ZrRuTe (F$\bar{4}$3m, no. 216); DFT-HSE06; calculated E$_g$: 1.90 eV
MgZn$_2$O$_3$ (I4/mmm, no. 139), 4.5 GPa; GW (G0W0@r2SCAN); calculated E$_g$: 3.75 eV [observed: MgZn2O3 (alloy, P63mc): band gap = 3.99 eV (film, optical transmission)]
Au$_2$CdPbS$_2$Se$_2$ (Fmm2, no. 42), keeping the Ag$_2$CdPbS$_2$Se$_2$ lattice; DFT-PBEsol (remark: without LO-TO splitting); ω$_{max}$(Γ): 306 cm⁻¹
fluorite CaF$_2$, shear strain of +2.25% between the [110] and [001] directions; DFT-PBEsol; lowest zone-centre optic mode frequency (negative when imaginary): 238.1 cm⁻¹; average high-frequency dielectric constant: 2.324; static refractive index n(0) averaged over directions: 1.524 [observed: unstrained CaF2 (Fm-3m): electronic permittivity = 2.04, refractive index = 1.43 (mean index)]